DFT results

Crystal & Space group & System & expt. & Theory & Remark & Result \\
\hline
CsCl-type CsBr & - & - & zone-centre TO phonon 75 cm⁻¹ (CsCl type) & BEEF-vdW & - & zone-center TO phonon frequency 53.9 1/cm \\
Ti$_{5}$Ge$_{3}$ & #193 & - & volume 16.06 Å³/atom (diffraction) & revPBE & - & atomic volume 17 Å3/atom \\
TiOBr & #59 & - & band gap 1.65 eV (bulk) & HSE06 & - & calculated min. direct gap 2.32 eV \\
diamond-cubic Ge & #227 & - & zone-centre TO phonon 300 cm⁻¹ (diamond, k = 0), zone-centre LO phonon 299 cm⁻¹ (diamond, 298 K, bulk reference value, Raman) & PBE+D3 & - & zone-center TO phonon frequency 285 1/cm; wavenumber of the LO mode at the zone centre 285 1/cm \\
Ti$_{3}$AlC$_{2}$ & #194 & - & - & revPBE & - & ΔE$_{f}$ -0.8 eV atom⁻¹ \\
monazite-(Nd) (NdPO$_{4}$) & - & - & bulk modulus 127 GPa (polycrystal) & B3LYP & - & incompressibility 116 GPa \\
CaC2-type LuC$_{2}$ & - & - & - & vdW-DF3-opt2 & - & atomic volume 13 Å3/atom \\
Eu$_{3}$S$_{4}$ & #220 & - & - & revPBE & - & μ$_{spin}$(Eu) 6.46 μ_B \\
Cr2AlC MAX phase & P63/mmc & - & - & AM05 & - & C$_{33}$ 388 GPa; C$_{44}$ 150 GPa; C$_{66}$ 155 GPa \\
MgCu2-type CeAl$_{2}$ & - & - & ordered moment 0.8 μB (for Ce, approximate amplitude of sinusoidally modulated moment (spin density wave)) & rev-vdW-DF2 & - & μ$_{spin}$(Ce) 0.76 μ_B \\
CeS & #225 & - & - & BLYP & - & C$_{33}$ 168 GPa; C$_{44}$ 28.5 GPa; C$_{66}$ 28.5 GPa \\
Ca$_{2}$CuO$_{3}$ & #71 & - & - & r2SCAN & - & ΔE$_{f}$ -2.4 eV atom⁻¹ \\
AuCu3-type LaPd$_{3}$ & - & - & - & r²SCANh & - & ΔE$_{f}$ -0.9 eV atom⁻¹ \\
Er$_{3}$Al$_{5}$O$_{12}$ & #230 & - & - & BLYP & - & ΔE$_{f}$ -3.5 eV atom⁻¹ \\
α-V$_{2}$O$_{5}$ & #59 & - & band gap 2.24 eV (orthorhombic, semiconducting state, below transition temperature) & r²SCAN+D3 & - & calculated E$_{gap}$ 2.1 eV \\
B2 YMg & - & - & formation enthalpy -25.2 kJ/mol (powder) & RPBE & - & ΔE$_{f}$ -0.1 eV atom⁻¹ \\
Ti$_{2}$AlN MAX phase & - & - & - & MS2 & - & C$_{33}$ 309 GPa; C$_{44}$ 140 GPa; C$_{66}$ 134 GPa \\
Ba5Nb4O15 & P-3m1 & - & - & BLYP & of the electrons alone, at long wavelengths & refraction index 2.20; birefringence Δn 0.146 \\
tetragonal zircon BiVO4 & I41/amd & - & a = 7.303, c = 6.584 Å (diffraction) & PBE & - & a-axis lattice constant 7.400 Å; c-axis length 6.472 Å \\
A15 V$_{3}$Sn & - & - & a = 4.96 Å (X-ray diffraction) & r2SCAN & - & a-axis lattice constant 5.035 Å \\
yttrium gallium garnet (Y$_{3}$Ga$_{5}$O$_{12}$) & - & - & - & r2SCAN & - & cohesive energy per atom 5.82 eV atom⁻¹ \\
half-Heusler LuPtBi & #216 & - & - & r2SCAN & - & ΔE$_{f}$ -1.1 eV atom⁻¹ \\
BaLa$_{2}$In$_{2}$S$_{7}$ & #55 & - & - & PBE0 & - & calculated min. direct gap 2.95 eV \\
β-Nb$_{3}$Br$_{8}$ & - & - & - & revPBE & it relaxed far from the starting structure; in its own antiferromagnetic order & net magnetic moment μ 0.0 μB/atom \\
LiGaS2 & Pna21 & on the r2SCAN structure & band gap 4.15 eV & r²SCAN0 & - & calculated min. direct gap 5.26 eV \\
Na2W2O7 & Cmce & - & a = 7.216, b = 11.899, c = 14.716 Å (diffraction, on the paper's own axes) & LDA & - & a-axis lattice constant 7.157 Å; lattice constant b 11.601 Å; c-axis length 14.471 Å \\
antifluorite Mg$_{2}$Si & - & - & shear modulus 47.6 GPa (single crystal, isotropic average of measured single-crystal elastic constants), Young's modulus 117 GPa, Poisson's ratio 0.18, C11 121 GPa, C12 22 GPa & r²SCAN+rVV10 & - & effective isotropic shear modulus μ 51.5 GPa; Young's modulus of a randomly oriented polycrystal 120 GPa; Poisson coefficient ν in the isotropic approximation 0.162; C$_{11}$ 129 GPa; C$_{12}$ 23.9 GPa; C$_{13}$ 23.9 GPa \\
hcp Mg & - & - & highest zone-centre phonon 7.23 THz (hcp, 290 K, Γ3+ mode, from force-constant fit to measured phonon data) & BLYP & without LO-TO splitting & top zone-centre optical mode 221 1/cm \\
W$_{10}$O$_{29}$ & #10 & - & - & LAK & - & net magnetic moment μ 0.0 μB/atom \\
D0a NbNi$_{3}$ & - & - & a = 4.26, b = 5.116, c = 4.565 Å (diffraction, on the paper's own axes) & r²SCAN+D4 & - & a-axis lattice constant 4.206 Å; lattice constant b 5.051 Å; c-axis length 4.502 Å \\
KI & #225 & - & bulk modulus 12.2 GPa (adiabatic) & revPBE & - & incompressibility 8 GPa \\
ZnCr$_{2}$O$_{4}$ & #227 & - & - & r²SCAN+D4 & the highest of several; with HSE06's ε∞ & wavenumber of the LO mode at the zone centre 720 1/cm \\